Calculated properties

mBJ predicts that MgScInSiO6 (R3) has a conduction-band effective mass of 0.52 m_e.
LDA gives Al2NiCo (P4/mmm) a D(E) averaged from about 0.2 eV below to about 0.2 eV above E_F of 0.546 states/eV per atom and a Fermi-surface average of v_F of 3.896 10⁵ m/s.
SevenNet-0 (machine-learned potential) predicts that Co2Fe5Ge (I4/mmm) (remark: without LO-TO splitting) has an ω_max(Γ) of 316 1/cm.
Measurements on SiO2 (P41212) find a highest zone-centre phonon of 1196 cm⁻¹ (powder, infrared spectroscopy). HSE06 gives alpha-cristobalite SiO2 (P41212) (remark: without LO-TO splitting) an ω_max(Γ) of 1224 1/cm.
HSE06 predicts that Mg2Cd3S3Te2 (R3m) has a calculated band gap of 1.0 eV.
LDA predicts that Ni4Au3 (I4/mmm) (no spin) has a D(E) averaged from about 0.4 eV below to about 0.4 eV above E_F of 1.615 states/eV per atom.
PBEsol+DMFT gives Ni5PdFe3Mn (Pmm2) a calculated band gap of 0.0 eV.
HSE12s predicts that MnBPb (P2_1/m) (spins parallel) has a D(E) averaged from about 0.4 eV below to about 0.4 eV above E_F of 0.315 states/eV per atom, a spin polarization near the Fermi level of -5.77 % and a highest spin moment of any atom of 3.668 μ_B.
PET-OMat-S (machine-learned potential) gives FeY2C2 (C2/m) an E_form of -0.4 eV atom⁻¹.
WC gives Ti5Al (Cmmm) a calculated band gap of 0.0 eV.
HSE12s predicts that NiCoZr2Si2 (C2/m) (+1.5% uniaxial strain along [100], other dimensions held) has a calculated band gap of 0.0 eV.
HSE06 gives BeCu2ZrS4 (Fmm2) a lattice constant a of 7.582 Å, a lattice parameter b of 7.580 Å, a lattice constant c of 10.34 Å, a volumetric mass density of 3.975 g/cm^3 and an average nearest-neighbor distance of 2.209 Å.